Simulation summary

crystal & space group & system & functional & remark & result & experimental value \\
\hline
rhombohedral CrAgS$_{2}$ & R3m, rhombohedral & uniaxially strained by +2% along [0001] & HSE03 & - & largest spin moment on one atom 3.104 μB & unstrained CrAgS2 (R3m): ordered moment 2.66 μB (for Cr, 1.5 K, neutron powder diffraction) \\
tetragonal AuPtTi$_{2}$ & P4/mmm, tetragonal & using the Ti$_{2}$PtCu cell parameters & DFT-PBE & - & density of states within about 0.2 eV of the Fermi level 1.312 states/eV per atom & - \\
SnO2 & P3221 & - & HSE06@PBE & - & calculated band gap 3.29 eV & SnO2 (rutile, P42/mnm): band gap 3.8 eV (powder, UV-vis-NIR diffuse reflectance) \\
rhombohedral Pt$_{9}$Gd$_{2}$Mg & R3m, rhombohedral & - & PBE+U & - & lattice constant a 5.376 Å; lattice constant c 26.53 Å & - \\
B4 MgO & - & - & GW (G0W0@PBE) & - & calculated band gap 5.68 eV & MgO (Fm-3m): band gap 7.77 eV (reflectance) \\
tetragonal VTiCa$_{2}$O$_{6}$ & P4/mmm, tetragonal & - & DFT-PBEsol & doubtful & formation energy -3.02 eV per atom & - \\
monoclinic InKP$_{2}$S$_{7}$ & C2, monoclinic & - & DFT-PBE & doubtful: it includes the strain energy of another functional's geometry & formation energy -0.51 eV per atom & - \\
cubic perovskite NiKF$_{3}$ & - & +1.5% (001) biaxial strain, out-of-plane dimension fixed & DFT-PBE & not the ground state; without LO-TO splitting & highest zone-center phonon frequency 365 cm⁻¹ & unstrained NiKF3 (Pm-3m): highest zone-centre phonon 447.5 cm⁻¹ (infrared reflectivity fit) \\
monoclinic Ca$_{2}$SiO$_{4}$ & P2$_{1}$/c, monoclinic & - & PBE0 & - & calculated band gap 7.30 eV & - \\
trigonal Cd$_{6}$S$_{3}$SeTe$_{2}$ & P3m1, trigonal & +1.5% (0001) biaxial strain & DFT-PBE & - & lattice constant a 4.453 Å; lattice constant c 21.27 Å; density 5.023 g/cm³; mean distance to the nearest neighbour 2.645 Å; shortest distance from Cd to its first shell of neighbours 2.570 Å; longest distance from Cd to its first shell of neighbours 2.870 Å & - \\
hexagonal Mo$_{6}$WC$_{7}$ & P$\bar{6}$m2, hexagonal & +1.6% (11$\bar{2}$0) biaxial strain & DFT-r2SCAN & - & lattice constant a 2.943 Å; lattice constant c 20.09 Å; density 9.411 g/cm³; mean distance to the nearest neighbour 2.210 Å; shortest distance from C to its first shell of neighbours 2.209 Å; longest distance from C to its first shell of neighbours 2.231 Å & - \\
CaF2-type Al$_{2}$Pt & - & using the PtGa$_{2}$ cell parameters & DFT-PBEsol & - & lowest optical phonon at the zone centre (negative if imaginary) 231.3 cm⁻¹ & - \\
monoclinic NbIr$_{2}$VO$_{8}$ & Pm, monoclinic & - & PBE+U & - & net magnetic moment 0.13 μB per atom & - \\
tetragonal In$_{4}$Ni & I4/mmm, tetragonal & - & PW91 & - & density of states within about 0.2 eV of the Fermi level 0.485 states/eV per atom & - \\
hexagonal Bi$_{3}$Ni$_{4}$Sb & P$\bar{6}$m2, hexagonal & uniaxially strained by +1.5% along [1$\bar{1}$00] & DFT-PBEsol & - & density of states within about 0.2 eV of the Fermi level 0.636 states/eV per atom; energy relative to the unstrained cell 1.197 meV/atom; uniaxial stress, positive in tension 1.461 GPa & - \\
YScInN3 & C2/m & at 8 GPa & PET-MAD-S 1.6 (machine-learned potential) & - & volume 12.4 Å³ per atom & - \\